1. BSeCl (space group Amm2), +1% axial strain in the [010] direction: HSE06+D3 atomic volume 27 A^3/atom
2. ordered PbSe0.8Te0.2 (space group R-3m), -2% isotropic strain within the (0001) plane: DFT (PBEsol) atomic volume 29 A^3/atom
3. CaAg2TiS4 (space group I-4): MACE-MPA-0 (machine-learned potential) atomic volume 25 A^3/atom
4. Cu2SnBr6 (space group R-3), at 2 GPa: r²SCAN+D3(BJ) atomic volume 25 A^3/atom
5. La3Ni2Au (space group P4/mmm): HISS atomic volume 24 A^3/atom
6. HgCd6Se3Te4 (space group R3m): DFT (r2SCAN) atomic volume 32 A^3/atom
7. PbGe2Si5 (space group Cm): hybrid DFT (HSE06) atomic volume 23 A^3/atom
8. TiCsO6Cl (space group P312), +1.2% isotropic strain within the (0001) plane: DFT (r2SCAN) atomic volume 16 A^3/atom
9. CuAuY2 (space group Amm2): PET-MAD-S 1.6 (machine-learned potential) atomic volume 23 A^3/atom
10. wurtzite MgO: AM05 atomic volume 12 A^3/atom; vs experiment: MgO (Fm-3m): volume = 9.34 Å³/atom (296 K, diffraction)
11. SnCdBaO4 (space group Pmc2_1): DFT (PBEsol) atomic volume 15 A^3/atom
12. NiTiSi4 (space group C2/m): HSEsol+SOC atomic volume 14 A^3/atom
13. AgNaSe (space group F-43m): DFT (r2SCAN) atomic volume 23 A^3/atom
14. CuAg2AsS4 (space group I-4): optB88-vdW atomic volume 21 A^3/atom
15. ordered Ga0.5Al0.5N (space group R3m), +2% isotropic strain within the (0001) plane: PET-OMat-S (machine-learned potential) atomic volume 12 A^3/atom
16. InSe (space group C2/m): HSE06+D3(BJ) atomic volume 28 A^3/atom
17. ZnMg3Ca (space group I4mm): DFT (r2SCAN) atomic volume 25 A^3/atom
18. K3H2F (space group Immm): SevenNet-l3i5 (machine-learned potential) atomic volume 22 A^3/atom
19. SnInCu6 (space group P-6m2): DFT (r2SCAN) atomic volume 14 A^3/atom
20. AlTi2N (space group P6_3/mmc), -1% axial strain in the [1-100] direction: HISS atomic volume 13 A^3/atom
21. pyrochlore Lu2Ti2O7 (space group Fd-3m), -1% uniaxial strain along [001]: DFT (r2SCAN) atomic volume 11 A^3/atom
22. Sn2Mn2Sr (space group I4/mmm): hybrid DFT (HSE06) atomic volume 26 A^3/atom
23. Al2NP (space group P-4m2): r²SCAN+D3(BJ) atomic volume 15 A^3/atom
24. GaBP2 (space group P3m1): PET-OMat-S (machine-learned potential) atomic volume 16 A^3/atom
25. ordered Hg0.2Mg0.8S (space group I-4m2): rev-vdW-DF2 atomic volume 24 A^3/atom
26. Nb2Ru (space group P-3m1): DFT (r2SCAN) atomic volume 16 A^3/atom
27. TaZrC (space group P2_1/m): r²SCAN+SOC atomic volume 15 A^3/atom
28. Au2MgBaSi2 (space group P-3m1): MACE-MPA-0 (machine-learned potential) atomic volume 22 A^3/atom
29. VTi2Si2Ge (space group Cmmm): N12 atomic volume 14 A^3/atom
30. AuIrHf4 (space group P4/mmm), +3% axial strain in the [001] direction: hybrid DFT (HSE06) atomic volume 20 A^3/atom
31. MoNb2TiN4 (space group Pmm2): mBEEF atomic volume 10 A^3/atom
32. ordered AlP0.5As0.5 (space group Pmc2_1), +1% axial strain in the [100] direction: mBEEF atomic volume 22 A^3/atom